Compound, Symmetry, Case, lab value, Theory, Remark, Result
MgNiF5, C2/c, "neutral interstitial oxygen (O_i), 28-atom supercell", -, GW (G₀W₀@r2SCAN), not the ground state; doubtful, calculated maximum gap around the Fermi energy 3.317 eV; calculated highest occupied to lowest unoccupied eigenvalue gap 3.317 eV
α-lead monoxide, P4/nmm, -, "band gap = 1.9 eV (litharge (α, tetragonal))", r2SCANh+SOC, -, calculated maximum gap around the Fermi energy 1.979 eV; calculated highest occupied to lowest unoccupied eigenvalue gap 1.979 eV
Cu2CdSiS4, Pmn21, "zinc-on-cadmium substitution (Zn_Cd), on 1 of 4 sublattice sites", "undoped Cu2CdSiS4 (Pmn21): band gap = 2.52 eV (powder, UV/Vis/NIR diffuse reflectance)", HSE06 hybrid DFT, -, calculated maximum gap around the Fermi energy 2.406 eV; calculated highest occupied to lowest unoccupied eigenvalue gap 2.406 eV
15R-carborundum, -, "zinc-on-silicon substitution (Zn_Si) (site 3 of 5), on 1 of 35 sublattice sites", "undoped SiC (15R, R3m): band gap = 3.0 eV (indirect)", DFT (PBEsol), doubtful: the cell isn't fully relaxed, calculated maximum gap around the Fermi energy 1.663 eV; calculated highest occupied to lowest unoccupied eigenvalue gap 0.000 eV
Mg2Hg3Zn2Te7, Cm, "antimony-on-tellurium substitution (Sb_Te) (site 5 of 7), 7.14% Sb doping", -, HSE06 hybrid DFT, -, calculated maximum gap around the Fermi energy 0.944 eV; calculated highest occupied to lowest unoccupied eigenvalue gap 0.000 eV
stibnite antimony(III) sulfide, Pnma, -, "band gap = 1.7 eV (orthorhombic stibnite, single crystal, optical absorption)", HSE06 hybrid DFT, -, calculated maximum gap around the Fermi energy 1.821 eV; calculated highest occupied to lowest unoccupied eigenvalue gap 1.821 eV
PNF2, Cmc21, -, -, GW (G₀W₀@r2SCAN), -, calculated maximum gap around the Fermi energy 9.108 eV; calculated highest occupied to lowest unoccupied eigenvalue gap 9.108 eV
LaCoPoO6, P312, -, -, DFT (PBEsol), -, calculated maximum gap around the Fermi energy 0.627 eV; calculated highest occupied to lowest unoccupied eigenvalue gap 0.627 eV
GeS2, Fdd2, "Mg substituting for Ge (site 1 of 2), 1 in 12", "undoped GeS2 (amorphous): optical gap = 3.07 eV (298 K, Tauc gap)", DD-RSH-CAM, doubtful, calculated maximum gap around the Fermi energy 2.149 eV
ordered Ga0.5Al0.5P0.75Sb0.25, C2, -, -, sX-LDA, -, calculated maximum gap around the Fermi energy 1.382 eV; calculated highest occupied to lowest unoccupied eigenvalue gap 1.382 eV
Ti3SiO8, P2/m, "palladium-on-silicon substitution (Pd_Si), on 1 of 4 sublattice sites", -, DFT (PBEsol), -, calculated maximum gap around the Fermi energy 1.323 eV; calculated highest occupied to lowest unoccupied eigenvalue gap 1.323 eV
K5AuO2Te, P4/mmm, "Pb substituting for Au, 1 in 4", -, HSE06 hybrid DFT, doubtful, calculated maximum gap around the Fermi energy 1.105 eV
CuB2SnO6, P-1, -, -, SOGGA11, -, calculated maximum gap around the Fermi energy 2.243 eV; calculated highest occupied to lowest unoccupied eigenvalue gap 0.431 eV
CaMg2MnSe4, Fmmm, "arsenic-on-selenium substitution (As_Se) (next to 1 Ca, 4 Mg and 1 Mn), on 1 of 16 sublattice sites", -, r2SCAN meta-GGA, -, calculated maximum gap around the Fermi energy 1.145 eV; calculated highest occupied to lowest unoccupied eigenvalue gap 0.313 eV
Cd2MnSbO6, C2/m, -, -, M08-SO, not the ground state, calculated maximum gap around the Fermi energy 5.991 eV; calculated highest occupied to lowest unoccupied eigenvalue gap 5.991 eV; largest on-site spin moment 3.961 μ_B
ScSb5Se6Te3, -, "phosphorus-on-tellurium substitution (P_Te) (site 3 of 3) in a sheet, on 1 of 9 sublattice sites", -, HSE06 hybrid DFT, -, calculated maximum gap around the Fermi energy 1.256 eV; calculated highest occupied to lowest unoccupied eigenvalue gap 0.000 eV